Ca_V in alpha-V2Zn3O8 (1 out of 4) was studied in DD-PBE0 (remark: doubtful: the moment doesn't fit the electron count, so bands are partly filled on this k-mesh), where its calculated widest gap near the Fermi level equals 1.834 eV, its calculated gap between filled and empty levels equals 0.000 eV, its net spin moment of the cell equals 2 μB and its largest spin moment on one atom equals 0.745 μB. In experiments on undoped V2Zn3O8 (Cmce), the band gap is 2.96 eV (powder, UV-vis absorption edge with integrating sphere).

rubidium gold zinc sulfide (RbAuZnS2) (C2/m, monoclinic) was studied in TASK, where its calculated widest gap near the Fermi level equals 3.173 eV and its calculated gap between filled and empty levels equals 3.173 eV.

scandium gallium nitride (Sc5GaN6) (C2/m, monoclinic) was studied in DFT (r2SCAN), where its calculated widest gap near the Fermi level equals 0.849 eV and its calculated gap between filled and empty levels equals 0.849 eV.

Si_Ge in BeGeSb2 (I-42d, tetragonal) (1 out of 10) was studied in CAM-B3LYP, where its calculated widest gap near the Fermi level equals 2.938 eV and its calculated gap between filled and empty levels equals 2.938 eV.

Within DFT (r2SCAN), P_N (site 6 of 8) in scandium gallium aluminum nitride (Sc4GaAl3N8) (Cm, monoclinic) (1 out of 24) is found to have a calculated widest gap near the Fermi level of 3.008 eV and a calculated gap between filled and empty levels of 3.008 eV.

Within HSE06+D3(BJ), neutral La_i in LaSAt (R-3m, rhombohedral) (cell size N_atoms = 24) is found to have a calculated widest gap near the Fermi level of 2.528 eV and a calculated gap between filled and empty levels of 0.000 eV.

Neutral Li_i in tin silicide (Sn3Si13) (Cm, monoclinic) (cell size N_atoms = 32) was studied in DFT (r2SCAN), where its calculated widest gap near the Fermi level equals 0.364 eV and its calculated gap between filled and empty levels equals 0.000 eV.

Within hybrid DFT (HSE06), RbSnSe2S (P-1) is found to have a calculated widest gap near the Fermi level of 2.093 eV and a calculated gap between filled and empty levels of 2.093 eV.

indium iron phosphide (In7FeP8) (P-4m2, tetragonal) (distant pair) was studied in hybrid DFT (HSE06), where its calculated widest gap near the Fermi level equals 0.934 eV, its calculated gap between filled and empty levels equals 0.934 eV, its net spin moment of the cell equals 10 μB and its largest spin moment on one atom equals 3.848 μB.

Se_O in antiperovskite AuRb3O (Pm-3m, cubic) (1 out of 7) was studied in r²SCAN+D3(BJ)-ATM, where its calculated widest gap near the Fermi level equals 0.744 eV and its calculated gap between filled and empty levels equals 0.744 eV.

Neutral P_As (next to 1 Al and 3 Ga) in AlGa2P2As (P3m1, trigonal) (cell size N_atoms = 36) was studied in GW (G0W0@r²SCAN), where its calculated widest gap near the Fermi level equals 2.050 eV and its calculated gap between filled and empty levels equals 2.050 eV.

Within DFT (PBEsol), Na substituting for Ca in CaSn2O4 (Imma) (25% Na) is found to have a calculated widest gap near the Fermi level of 1.139 eV and a calculated gap between filled and empty levels of 0.000 eV.

Neutral V_Se (site 4 of 5) in Al2Ga6Se5S3 (P3m1, trigonal) (cell size N_atoms = 48) was studied in r²SCAN+D3(BJ), where its calculated widest gap near the Fermi level equals 0.580 eV and its calculated gap between filled and empty levels equals 0.580 eV.

A neutral S vacancy (site 1 of 6) in Ag2In2SiS6 (Cc) (44-atom cell) was studied in HISS, where its calculated widest gap near the Fermi level equals 2.832 eV and its calculated gap between filled and empty levels equals 2.832 eV. In the lab, undoped Ag2In2SiS6 (Cc) shows an optical gap of 2.06 eV (single crystal, 200 K).

Within r²SCAN+D3(BJ), Te substituting for S (site 1 of 5) in Cs2Ba3Cu2Sb2S10 (P-1) (1 in 20) is found to have a calculated widest gap near the Fermi level of 1.613 eV and a calculated gap between filled and empty levels of 1.613 eV.

cadmium zinc oxide (CdZn5O6) (Cm, monoclinic) was studied in hybrid DFT (HSE06), where its calculated widest gap near the Fermi level equals 1.954 eV and its calculated gap between filled and empty levels equals 1.954 eV.

Within hybrid DFT (HSE06), Mo substituting for Sc in wolframite-type ScNbO4 (P2/c) (1 in 4) is found to have a calculated widest gap near the Fermi level of 2.307 eV, a calculated gap between filled and empty levels of 2.307 eV, a net spin moment of the cell of 3 μB and a largest spin moment on one atom of 1.912 μB. Measurements on undoped ScNbO4 (monoclinic wolframite-type, P2/c) find a band gap of 4.8 eV (powder, UV-vis diffuse reflectance).

Within hybrid DFT (HSE06), Al_Mn in Ruddlesden–Popper Mn2Ca3O7 (Cmc2_1, orthorhombic) (doped with 12.5% aluminum) (remark: not the ground state) is found to have a calculated widest gap near the Fermi level of 1.300 eV, a calculated gap between filled and empty levels of 0.000 eV, a net spin moment of the cell of 20 μB and a largest spin moment on one atom of 2.887 μB. As measured, undoped Mn2Ca3O7 (Cmc21) has a band gap of 1.29 eV (polycrystal, 295 K, diffuse reflectance).

Cr_Si in wurtzite-stannite HgCu2SiS4 (1 out of 4) was studied in LC-ωPBE, where its calculated widest gap near the Fermi level equals 5.822 eV, its calculated gap between filled and empty levels equals 5.822 eV, its net spin moment of the cell equals 2 μB and its largest spin moment on one atom equals 2.119 μB.

Neutral V_S (site 4 of 4) in beryllium mercury sulfide (BeHg3S4) (Cm, monoclinic) (cell size N_atoms = 32) was studied in HISS, where its calculated widest gap near the Fermi level equals 2.353 eV and its calculated gap between filled and empty levels equals 2.353 eV.

N_O (next to 1 Hf and 1 Zr) in barium hafnium zirconium oxide (Ba3Hf2ZrO9) (P-3m1, trigonal) (1 out of 18) was studied in hybrid DFT (HSE06) (remark: doubtful: the run may have ended in a false, metastable or unconverged electronic or spin state), where its calculated widest gap near the Fermi level equals 2.445 eV, its calculated gap between filled and empty levels equals 0.000 eV and its largest spin moment on one atom equals 0.762 μB.

Within hybrid DFT (HSE06), Se_Br (site 1 of 2) in thallium rhenium bromide (Tl2ReBr6) (C2/m, monoclinic) (1 out of 24) (remark: not the ground state; doubtful) is found to have a calculated widest gap near the Fermi level of 1.130 eV.

A neutral Mn-on-Rb antisite in Rb2Mn3Se4 (Ibam) (36-atom cell) was studied in hybrid DFT (HSE06) (remark: not the ground state; doubtful: the moment doesn't fit the electron count, so bands are partly filled on this k-mesh), where its calculated widest gap near the Fermi level equals 1.805 eV, its calculated gap between filled and empty levels equals 0.000 eV, its net spin moment of the cell equals 64.5 μB and its largest spin moment on one atom equals 4.509 μB.

Within DFT (r2SCAN), a neutral Au vacancy in K3AuSe2 (R-3c) (24-atom cell) is found to have a calculated widest gap near the Fermi level of 2.273 eV and a calculated gap between filled and empty levels of 0.244 eV.